{"compound": "Hf₃S₂Se₂Te₂", "space_group": "C2/m", "method": "rVV10", "density of states within about 0.4 eV of the Fermi energy [states/eV per atom]": 0.192, "VRH shear modulus G [GPa]": 19.89, "VRH Young's modulus [GPa]": 48.93, "Voigt-Reuss-Hill Poisson ratio ν_VRH": 0.230}
{"compound": "Hf2SnVSe8", "space_group": "P3m1", "method": "r²SCAN+rVV10", "density of states within about 0.4 eV of the Fermi energy [states/eV per atom]": 0.242, "spin polarization P close to the Fermi level [%]": 67.45, "largest on-site spin moment [μB]": 1.569}
{"compound": "YSc₂InN", "space_group": "P4/mmm", "method": "rev-vdW-DF2", "density of states within about 0.4 eV of the Fermi energy [states/eV per atom]": 0.488}
{"compound": "InBi", "space_group": "P4/nmm", "method": "WC", "density of states within about 0.4 eV of the Fermi energy [states/eV per atom]": 0.361}
{"compound": "TiRu", "space_group": "P4/mmm", "method": "HISS", "density of states within about 0.4 eV of the Fermi energy [states/eV per atom]": 0.138}
{"compound": "Nb₃IrNi₂", "space_group": "P4/mmm", "method": "WC", "density of states within about 0.4 eV of the Fermi energy [states/eV per atom]": 0.946}
{"compound": "NbO₂", "space_group": "P6₃/mmc", "method": "optB86b-vdW", "density of states within about 0.4 eV of the Fermi energy [states/eV per atom]": 0.672}
{"compound": "Fe₄SiGe₃", "space_group": "Im3̄m", "method": "GGA-PBEsol", "remark": "doubtful", "density of states within about 0.4 eV of the Fermi energy [states/eV per atom]": 0.604}
{"compound": "TaNb₂Mo₂Rh", "space_group": "I4mm", "method": "BEEF-vdW", "density of states within about 0.4 eV of the Fermi energy [states/eV per atom]": 0.731, "energy relative to the composition-weighted average of Ta₃Mo₂Rh and Nb₃Mo₂Rh in their P4/mmm forms [meV/atom]": 0.379}
{"compound": "pyrite-type SiAs₂", "space_group": "Pa3̄", "method": "rSCAN", "density of states within about 0.4 eV of the Fermi energy [states/eV per atom]": 0.151}
{"compound": "LaScS₂", "space_group": "P4/mmm", "method": "HSEsol", "density of states within about 0.4 eV of the Fermi energy [states/eV per atom]": 0.485, "max. Γ phonon freq. (computed cell) [cm-1]": 345.2, "energy relative to the composition-weighted average of ScS and LaS in their Fm3̄m forms [meV/atom]": 197.2}
{"compound": "MnCoB", "space_group": "Ima2", "method": "AM05", "density of states within about 0.4 eV of the Fermi energy [states/eV per atom]": 0.985, "spin polarization P close to the Fermi level [%]": 22.89, "largest on-site spin moment [μB]": 1.534}
{"compound": "VZnSe₂", "space_group": "P4̄m2", "method": "DFT-LDA", "density of states within about 0.4 eV of the Fermi energy [states/eV per atom]": 0.754, "largest on-site spin moment [μB]": 2.344}
{"compound": "In₂AsP", "space_group": "P4/mmm", "method": "r²SCAN+D4", "density of states within about 0.4 eV of the Fermi energy [states/eV per atom]": 0.482, "energy relative to the composition-weighted average of InP and InAs in their Fm3̄m forms [meV/atom]": 11.52}
{"compound": "RhAg₄", "space_group": "I4/m", "method": "HSE", "density of states within about 0.4 eV of the Fermi energy [states/eV per atom]": 0.314, "VRH shear modulus G [GPa]": 38.40, "VRH Young's modulus [GPa]": 103.5, "elastic modulus C11 [GPa]": 155.2, "elastic modulus C12 [GPa]": 82.78, "elastic modulus C13 [GPa]": 99.05}
{"compound": "In₄As₃N", "space_group": "Pm3̄m", "method": "HSE", "density of states within about 0.4 eV of the Fermi energy [states/eV per atom]": 0.398, "max. Γ phonon freq. (computed cell) [cm-1]": 207.8}
{"compound": "Ba₂Pd₂SiGe₅", "space_group": "Amm2", "method": "BLYP", "density of states within about 0.4 eV of the Fermi energy [states/eV per atom]": 0.407, "energy relative to the composition-weighted average of BaPdSi₃ and BaPdGe₃ in their I4mm forms [meV/atom]": 4.230}
{"compound": "B₂In₂PAs₃", "space_group": "Cm", "method": "DFT-LDA", "density of states within about 0.4 eV of the Fermi energy [states/eV per atom]": 0.141}
{"compound": "Ti₃Ta₃C₄Si₂", "space_group": "P3m1", "method": "HSE", "density of states within about 0.4 eV of the Fermi energy [states/eV per atom]": 0.293}
{"compound": "Ti3Cr2Si2C7", "space_group": "R3m", "system": "on the lattice of Ti3Mo2Si2C7", "method": "r²SCAN+rVV10", "density of states within about 0.4 eV of the Fermi energy [states/eV per atom]": 0.161, "spin polarization P close to the Fermi level [%]": 44.92, "largest on-site spin moment [μB]": 2.032}
{"compound": "CuAuMg₆Zn₄", "space_group": "Imm2", "method": "optB86b-vdW", "density of states within about 0.4 eV of the Fermi energy [states/eV per atom]": 0.262}
{"compound": "Fe₃Pd₂", "space_group": "I4/mmm", "method": "rMS-RPBEl", "density of states within about 0.4 eV of the Fermi energy [states/eV per atom]": 0.678, "spin polarization P close to the Fermi level [%]": -48.93, "largest on-site spin moment [μB]": 3.010}
{"compound": "CrSe", "space_group": "P6₃/mmc", "method": "r²SCAN", "density of states within about 0.4 eV of the Fermi energy [states/eV per atom]": 0.405, "spin polarization P close to the Fermi level [%]": 95.46, "max. Γ phonon freq. (computed cell) [cm-1]": 245.0, "largest on-site spin moment [μB]": 3.858, "experimental value": "ordered moment 2.9 μB (powder, for Cr, in the basal plane, neutron diffraction)"}
{"compound": "HfTa2W3C6", "space_group": "P4mm", "method": "HSE03+SOC", "density of states within about 0.4 eV of the Fermi energy [states/eV per atom]": 0.342}